Task: estimate the r²SCAN+rVV10 result for Mg2NiN2 (Fmmm) (remark: doubtful: the gap is so narrow that the bands may be crossed or inverted).
Answer: calculated Eg 0.14 eV

Q: What does AM05 give for cubic V3Si?
A: The volume per atom is 12.6 A^3/atom.
When V3Si (Pm-3n) is measured, the volume is 13.24 Å³/atom (diffraction).

Task: estimate the TM result for orthorhombic Ti2IrAl5 (C222, orthorhombic).
Answer: volume per atom 15.0 A^3/atom

Task: estimate the HSE06 result for tetragonal HfMoSn (I4/mmm, tetragonal) (on the lattice of HfNbSn).
Answer: minimum optical phonon frequency ω_min at the Γ point (imaginary modes negative) 57.33 cm⁻¹

Q: What does PBEsol give for D022 MoNi3 (I4/mmm, tetragonal)?
A: The volume per atom is 11.4 A^3/atom.
In experiments on MoNi3 (Pmmn), the volume is 11.90 Å³/atom (diffraction).

Task: estimate the PBEsol result for trigonal CuInSb (P3m1, trigonal).
Answer: ρ0λ averaged over transport directions 9.298 10⁻¹⁶ Ω m², basal-plane ρλ 9.711 10⁻¹⁶ Ω m², product of resistivity and electron mean free path along the c direction 8.569 10⁻¹⁶ Ω m², Poisson's ratio (Hill) 0.382, longitudinal sound velocity vl (polycrystalline) 3.185 km s⁻¹ and speed of sound (shear waves, polycrystal) 1.391 km s⁻¹

Q: What does WC give for Cu4Co4Pt2MnNi (I4/mmm)?
A: The N(E) within ~0.4 eV of EF is 0.960 states/eV per atom, the spin polarization near the Fermi level is -60.41 % and the largest local magnetic moment (spin contribution) is 3.547 μ_B.

Q: What does PET-OMAD-S (machine-learned potential) give for monoclinic ordered Nb0.5Ta0.5Al3 (C2/m, monoclinic)?
A: The modulus of rigidity (Hill average) is 85.75 GPa, the polycrystalline Young's modulus (Hill) is 207.5 GPa, the Poisson's ratio (Hill) is 0.210, the longitudinal sound velocity vl (polycrystalline) is 6.350 km s⁻¹, the speed of sound (shear waves, polycrystal) is 3.848 km s⁻¹ and the elastic-constant Debye temperature TD is 506.5 K.

Q: What does PBEsol give for tetragonal MoCoAl5 (P4/mmm, tetragonal)?
A: The bulk modulus is 139 GPa.

Task: estimate the r²SCAN+rVV10 result for HfZr4Se10 (P-3m1) (+3% uniaxial strain along [11-20]).
Answer: strain energy 7.574 meV/atom and uniaxial stress (tension positive) 3.105 GPa

Task: estimate the r2SCAN result for hexagonal YPd3Al2 (P6/mmm, hexagonal).
Answer: N(E) within ~0.2 eV of EF 0.475 states/eV per atom, direction-averaged Drude plasma frequency 5.625 eV, in-plane Drude plasma frequency 3.980 eV, ħω_p,c 7.953 eV, ρ0λ averaged over transport directions 11.47 10⁻¹⁶ Ω m² and basal-plane ρλ 18.08 10⁻¹⁶ Ω m²

Task: estimate the HSE06 result for tetragonal RhPdZnAl (P4mm, tetragonal) (+3% uniaxial strain along [110]) (remark: without LO-TO splitting).
Answer: highest Γ-point phonon frequency 329 cm⁻¹

Q: What does MACE-MPA-0 (machine-learned potential) give for CaMg2Pt2 (I4/mmm)?
A: The minimum optical phonon frequency ω_min at the Γ point (imaginary modes negative) is 77.55 cm⁻¹.

Task: estimate the PBEsol result for monoclinic Al2B2As3P (Pm, monoclinic).
Answer: modulus of rigidity (Hill average) 58.72 GPa, polycrystalline Young's modulus (Hill) 146.2 GPa, frequency of the highest optical mode at Γ in the computed cell 645.6 cm⁻¹, AlBP2–AlBAs2 mixing energy (Pmn21 endmembers as reference) 25.61 meV/atom, Poisson's ratio (Hill) 0.245 and Vickers hardness (empirical model) 8.866 GPa

Q: What does EAM (force field) give for rhombohedral TaMo6 (R-3m, rhombohedral) (+2% biaxial strain in the (0001) plane)?
A: The volume per atom is 16.3 A^3/atom.

Q: What does r2SCAN give for vacancy-ordered double perovskite Rb2SnCl6 (Fm-3m) (+1% uniaxial strain along [001]) (remark: without LO-TO splitting)?
A: The highest Γ-point phonon frequency is 308 cm⁻¹.
Measurements on Rb2SnCl6 (Fm-3m) find a highest zone-centre phonon of 318 cm⁻¹ (at room temperature, by Raman spectroscopy, on small crystals).